First-principles data

monoclinic Ti2Cl3Br3 (Pm) by PBE+D3(BJ) → calculated bandgap energy 0.0 eV
Ta4N5 (I4/m), neutral Ta vacancy, 36-atom cell, Ta-rich by PBEsol → defect formation enthalpy ΔH_f 2.8 eV
hexagonal MnB2 (P6/mmm), O_{i}×, 24-atom supercell, Mn-rich conditions by WC (remark: doubtful: it includes the strain energy of another functional's geometry) → defect formation enthalpy ΔH_f 3.4 eV
ZrSiO4 (I41/amd), (110) surface, 4.7 Å film by HSE06@PBE → calculated direct band gap 5.907 eV
Pt3AuAg (P-1) by PBEsol → N(E) within ~0.4 eV of E_F 0.875 states/eV per atom, excess enthalpy over a mechanical mixture of C2/m Au4Ag and C2/m Pt4Ag 34.55 meV/atom
rhombohedral In2Ga3N5 (R3m), Va_{N}× (site 1 of 5), 30-atom cell, μ_i = μ_i(pure element) by SevenNet-l3i5 (machine-learned potential) → defect formation enthalpy ΔH_f 1.3 eV
Sb2AsPO8, ultrathin sheet by r2SCAN (remark: doubtful) → EA 2.7 eV
InAl2Sb3 (Imm2), (010) surface, 20.2 Å film by PBE → EA 4.0 eV
hexagonal PtO2 (P6_3mc), ultrathin sheet, layer number N = 1 by LDA (remark: doubtful: it includes the strain energy of another functional's geometry) → formation energy from the elements -0.7 eV/atom
trigonal MgZnTe2 (P3m1), (11-20) surface, 4.4 Å thick film by PET-MAD-S 1.6 (machine-learned potential) → γ_surf 0.3 J/m^2
CrSBr (Pmmn), sheet, 2 layers by LDA → EA 5.5 eV
AlSc4N5 (I4/m), (100) surface, 6.9 Å film by PBEsol → ionization potential 3.6 eV
trigonal Ga3Al3AsP2Sb3 (P31m) by PBE → VRH shear modulus G 35.17 GPa, modulus of elasticity (Hill average) 87.90 GPa, maximum zone-centre phonon frequency ω_max of the modelled cell 363.9 cm⁻¹, excess enthalpy over a mechanical mixture of P3m1 GaAlAsSb and P3m1 GaAlPSb -1.273 meV/atom, Poisson's ratio (Voigt–Reuss–Hill average) 0.250, Vickers hardness (empirical model) 5.310 GPa
monoclinic Si3CO8 (C2), Va_{O}× (site 1 of 4), 24-atom cell, μ_i = μ_i(pure element) by PBE+D3(BJ) (remark: doubtful: it includes the strain energy of another functional's geometry) → defect formation enthalpy ΔH_f 5.0 eV
cubic V2WTi (Fm-3m), (110) surface, 8.7 Å thick film by WC (remark: doubtful: it includes the strain energy of another functional's geometry) → γ_surf 2.6 J/m^2
rhombohedral Cs2TlGaCl3F3 (R3m) by PBE → electron effective mass 0.46 mₑ
Nb4C3 (R-3m) by PBEsol → N(E) within ~0.4 eV of E_F 0.348 states/eV per atom
tetragonal WCu (P4/mmm) by PBE → N(E) within ~0.4 eV of E_F 0.716 states/eV per atom
La2AgCuSb4 (P-4m2) by PBE+D3 → N(E) within ~0.4 eV of E_F 0.276 states/eV per atom
wurtzite ZnSe (P6_3mc), (10-10) surface, 6.9 Å thick film by PBEsol → average nearest-neighbour interatomic distance 2.369 angstrom, separation of the film's two opposite outermost atomic planes 5.038 angstrom, separation of the closest pair of atoms 2.329 angstrom
CuPt-type InAlP2, (11-20) surface, 4.0 Å thick film by PBEsol → calculated bandgap energy 2.0 eV; vs measured: In0.5Al0.5P (zincblende random alloy, F-43m): smallest direct gap 2.6 eV (film, low-temperature optical absorption)
wurtzite CdTe, (10-10) surface, 7.9 Å thick film by PBE0@PBE → calculated bandgap energy 2.8 eV; vs measured: CdTe (P63mc): band gap 1.47 eV (film, UV-Vis absorption)
tetragonal ZrCuSiP (P4/nmm), Va_{Zr}×, 32-atom host supercell by PBEsol → N(E) within ~0.4 eV of E_F 0.261 states/eV per atom
wurtzite AlN (P63mc), (10-10) surface, 16.2 Å film by HSE06@PBE → ionization potential 6.6 eV; vs measured: AlN (P63mc): ionisation energy 9.5 eV (air-exposed epitaxial film, unchanged after sputter and anneal, synchrotron ARUPS)